DFT results

formula & space group & theory & result & lab value \\
\hline
Ga2Al2N3As & Cmm2 & PET-OMat-S (machine-learned potential) & lowest Γ-point phonon frequency excluding acoustic modes (imaginary reported as negative) 124.6 cm⁻¹ & - \\
Ba2CaSnTe4 & P2/m & DFT (PBEsol) & heat of formation -1.34 eV per atom & - \\
CdSnPAs & I212121 & r2SCAN meta-GGA & maximum first-shell P–neighbour separation r_max 2.581 Å & - \\
CsAlC2O6 & R-3 & DFT (PBEsol) & VRH shear modulus G 32.34 GPa; E_Hill 82.82 GPa; elastic stiffness coefficient c11 163.2 GPa; elastic stiffness coefficient c12 27.64 GPa; elastic stiffness coefficient c13 37.33 GPa; elastic stiffness coefficient c33 71.65 GPa & - \\
Cd2HgSSe2 & P1 & HSE06 hybrid DFT & harmonic mean of the directional hole effective masses 0.264 m_e; enthalpy of mixing ΔH_mix from the Cc end members Cd3SSe2 and Hg3SSe2 -2.501 meV per atom & - \\
distrontium silicate & I4/mmm & HSE06 hybrid DFT & calculated energy band gap 5.83 eV & - \\
strontium titanium oxide & R-3c & DFT (PBEsol) & volume per atom 11.8 Å^3/atom & SrTiO3 (Pm-3m): volume 11.91 Å³/atom (diffraction) \\
Cs2AsF5 & I4mm & HSE06 hybrid DFT & heat of formation -2.57 eV per atom & - \\